Calculated properties

L12 Ni3Fe (Pm-3m, cubic) by WC => density of states within about 0.4 eV of the Fermi level 0.831 states/eV per atom, spin polarisation near the Fermi level -60.45 %, largest spin moment on one atom 2.841 μB; vs observed: ordered moment = 2.97 μB (for Fe, neutron diffraction)
Hf6PdGa2 (P-62m, hexagonal) by TASK => density of states within about 0.4 eV of the Fermi level 0.686 states/eV per atom
BaRu2Ge2 (Fddd, orthorhombic), Ru_i⁰, 30-atom cell by r2SCAN+SOC => density of states within about 0.4 eV of the Fermi level 0.436 states/eV per atom
Ba2CuGa3Ge4 (P-4m2, tetragonal) by r2SCAN => density of states within about 0.4 eV of the Fermi level 0.299 states/eV per atom